| Compound | Symmetry | Case | measured | Method | Remark | Result |
|---|---|---|---|---|---|---|
| LiFeC2O6 | R-3 | - | - | DD-PBE0 | not the ground state | computed largest energy gap near the Fermi level 3.579 eV; computed HOMO-LUMO energy gap ΔEHL 3.579 eV; maximum spin magnetic moment on a single atom 4.197 μ_B |
| ordered AgAlS1.5Te0.5 | C2 | Se_S center (site 2 of 2), 8.33% Se-doped | - | mTASK | - | computed largest energy gap near the Fermi level 3.180 eV; computed HOMO-LUMO energy gap ΔEHL 3.180 eV |
| Ag2TeI6 | - | 2D sheet | - | PBEsol+D3 | - | computed largest energy gap near the Fermi level 1.252 eV; computed HOMO-LUMO energy gap ΔEHL 1.252 eV |
| ordered In0.6Ga0.4P | Imm2 | neutral Cu_i center, 30 atoms per supercell | - | DFT-r2SCAN | - | computed largest energy gap near the Fermi level 1.169 eV; computed HOMO-LUMO energy gap ΔEHL 0.000 eV |
| Pb5SnSSe5 | P1 | Sb substituting for Pb (site 4 of 5), 1 in 15 | - | TASK | - | computed largest energy gap near the Fermi level 1.037 eV; computed HOMO-LUMO energy gap ΔEHL 0.000 eV |
| K7TaAs4 | Pmn2_1 | - | band gap 1.8 eV | PBE0 | - | computed largest energy gap near the Fermi level 2.441 eV; computed HOMO-LUMO energy gap ΔEHL 2.441 eV |
| CsK4CuO2Se | P4/mmm | N substituting for O, 1 in 8 | - | DFT-HSE06 | doubtful | computed largest energy gap near the Fermi level 1.689 eV |
| LiFeAs2O7 | C2 | Bi_As center, 1-in-6 replacement | - | DFT-HSE06 | - | computed largest energy gap near the Fermi level 2.574 eV; computed HOMO-LUMO energy gap ΔEHL 2.574 eV; total spin moment per cell 15 μ_B; maximum spin magnetic moment on a single atom 4.243 μ_B |
| LaTeO4F | C2/m | neutral Vac_O center (site 3 of 3), 28 atoms per supercell | - | PBE0 | - | computed largest energy gap near the Fermi level 4.889 eV; computed HOMO-LUMO energy gap ΔEHL 4.889 eV |
| BiInF6 | R-3 | neutral Vac_In center, 32 atoms per supercell | - | DFT-HSE06 | - | computed largest energy gap near the Fermi level 3.114 eV; computed HOMO-LUMO energy gap ΔEHL 1.571 eV; total spin moment per cell 3 μ_B; maximum spin magnetic moment on a single atom 0.287 μ_B |
| Cu2ZnSnO4 | C2/m | - | - | DFT-HSE06 | - | computed largest energy gap near the Fermi level 1.805 eV; computed HOMO-LUMO energy gap ΔEHL 1.805 eV |
| chalcopyrite AgInTe2 | - | Lu_In center, 1-in-8 replacement | undoped AgInTe2 (I-42d): band gap 1.04 eV | DSH | - | computed largest energy gap near the Fermi level 1.424 eV; computed HOMO-LUMO energy gap ΔEHL 1.424 eV |
| Zn3SSe2 | Cm | Te_Se center (site 1 of 4), 1-in-12 replacement | - | DD-PBE0 | - | computed largest energy gap near the Fermi level 2.574 eV; computed HOMO-LUMO energy gap ΔEHL 2.574 eV |
| La3AgO6 | P2/m | Ra substituting for La (6-fold site), 1 in 12 | - | DFT-r2SCAN | - | computed largest energy gap near the Fermi level 1.288 eV; computed HOMO-LUMO energy gap ΔEHL 0.000 eV |
| Li2Cu2TeO6 | C2/m | - | - | HISS | - | computed largest energy gap near the Fermi level 4.968 eV; computed HOMO-LUMO energy gap ΔEHL 4.968 eV; maximum spin magnetic moment on a single atom 0.771 μ_B |
| ordered Sr0.25Ca0.75O | Pm-3m | - | - | MGGAC | - | computed largest energy gap near the Fermi level 4.158 eV; computed HOMO-LUMO energy gap ΔEHL 4.158 eV |